Simulation summary

With HISS, we obtain for a (112̄0) slab of trigonal CoAu₂AgIn in P3m1 (8.7 Å thick film) a magnetization M of 0.41 μB per atom.

With DFT-r2SCAN, we obtain for monoclinic In₄GaAlSb₆ in C2 a formation energy per atom of 0.02 eV per atom.

With GAM, we obtain for a substitutional nitrogen impurity at the silicon site (site 2 of 4) in monoclinic SnSi₂ in P2/m (1 in every 16 substituted) (remark: doubtful: it includes the strain energy of another functional's geometry) a substitution energy E_sub of 1.61 eV.

Calculations on orthorhombic Hf₃Sc₃Au₈ in Amm2 with OFR2 yield a density of states within about 0.4 eV of the Fermi energy of 0.696 states/eV per atom.

With r2SCAN+D4, we obtain for cubic FrK₂As in Fm3̄m (remark: doubtful) a directional harmonic mean hole mass ⟨1/mh*⟩⁻¹ of 0.416 m_0.

With r2SCAN+D3(BJ), we obtain for a substitutional scandium impurity at the gallium site (site 2 of 2) in 3R-gallium(II) selenide (1 in every 14 substituted) a length of lattice vector a of 3.791 Å, a unit-cell parameter c of 23.96 Å, an average distance from the dopant site to its 4 nearest neighbors of 2.606 Å and a relative change in volume per atom of 1.290 %.

With SevenNet-l3i5 (machine-learned potential), we obtain for neutral oxygen in an interstitial position in hexagonal Hf₂GaN in P6₃/mmc (32-site supercell, all Δμ = 0 relative to the elemental phases) a defect formation enthalpy ΔHf of -2.66 eV.

With DFT-HSE06, we obtain for a (001) slab of monoclinic Ni₂AlP in P2₁/c (7.8 Å thick film) a density of states within about 0.2 eV of the Fermi energy of 0.420 states/eV per atom.

Calculations on monoclinic W₂S₃Se in Pc with HSE03 yield a calculated Eg^dir of 2.042 eV.

With DFT-r2SCAN, we obtain for a neutral platinum-site vacancy (site 3 of 3) in orthorhombic Fe₆Pt₅Ni in Immm (36 atoms/cell) a density of states within about 0.4 eV of the Fermi energy of 0.622 states/eV per atom, a spin polarization ratio near the Fermi energy of -50.54 %, a total magnetic moment per cell of 62.75 μ_B and a max. atomic spin moment ms of 3.172 μ_B.

With DFT-HSE06, we obtain for the (101) surface of Ti3WIr2 in P4/mmm (8.8 Å film) a calculated bandgap of 0.00 eV.

Calculations on a (110) slab of tetragonal Sr₅CaZn₄ in P4/mmm (5.4 Å thick film) with r2SCAN+D3(BJ)-ATM yield a WF of 2.66 eV.

With WC, we obtain for a (100) thin film of CaAu₂In₂ (film thickness ~9 Å, plane indexed on the ordered lattice, Sn replacing the outermost In atoms) a density of states within about 0.2 eV of the Fermi energy of 0.582 states/eV per atom.

Calculations on tetragonal MnZnGa₂ in P4/mmm with BEEF-vdW yield a density of states within about 0.4 eV of the Fermi energy of 0.327 states/eV per atom and a max. atomic spin moment ms of 2.955 μ_B.

With DFT-r2SCAN, we obtain for a substitutional arsenic impurity at the manganese site (5-fold site) in η-trimanganese dinitride (1 in every 24 substituted) a length of lattice vector a of 2.981 Å, a unit-cell parameter c of 12.06 Å, an average distance from the dopant site to its 5 nearest neighbors of 2.406 Å and a relative change in volume per atom of 1.724 %.

Calculations on P substituting for O (site 3 of 3) in Ag2SeO3 in P21/c (8.33% P) with DFT-HSE06 (remark: doubtful: the cells may be in different spin or electronic states, so their differences needn't come from the stated change) yield a calculated largest gap near EF of 2.076 eV and a calculated energy gap between occupied and unoccupied states of 0.000 eV. Measurements on undoped Ag2SeO3 (P21/c) find a band gap of 3.72 eV (powder, diffuse reflectance).

With vdW-DF2, we obtain for a substitutional gold impurity at the silver site in tetragonal HfPd₆Ag in P4/mmm (1 in every 4 substituted) a density of states within about 0.4 eV of the Fermi energy of 0.768 states/eV per atom.

Calculations on a (100) slab of tetragonal Ga₄P₃Sb in I4̄2m (14.0 Å thick film) with DFT-r2SCAN yield a conduction band minimum below the vacuum level of 4.48 eV.

Calculations on a substitutional nitrogen impurity at the oxygen site (site 1 of 2) in rhombohedral SrBiO₃ in R3 (4.17% N doping) with DFT-PBEsol yield a total magnetic moment per cell of 0.999 μ_B and a max. atomic spin moment ms of 0.242 μ_B.

Calculations on monoclinic Y₂Pt₆Al in C2/m with PET-MAD-S 1.6 (machine-learned potential) yield a volume of 18.0 Å³/atom.

With PET-OMat-S (machine-learned potential), we obtain for Pd substituting for Cu in RuIrCuAl in P4mm (1 in 8) a substitution energy E_sub of -0.71 eV.

With DFT-r2SCAN, we obtain for monoclinic TaW₂ in C2/m a closest atom–atom distance of 2.735 Å.

With DFT-HSE06, we obtain for Zr2CrN3 in Immm (remark: doubtful: it includes the strain energy of another functional's geometry) a formation energy per atom of -1.41 eV per atom.

With N12, we obtain for a substitutional cobalt impurity at the iron site in tetragonal Y₂Mn₃FeSi₄ in P4̄m2 (1 in every 4 substituted) (remark: doubtful: it includes the strain energy of another functional's geometry) a substitution energy E_sub of -0.40 eV.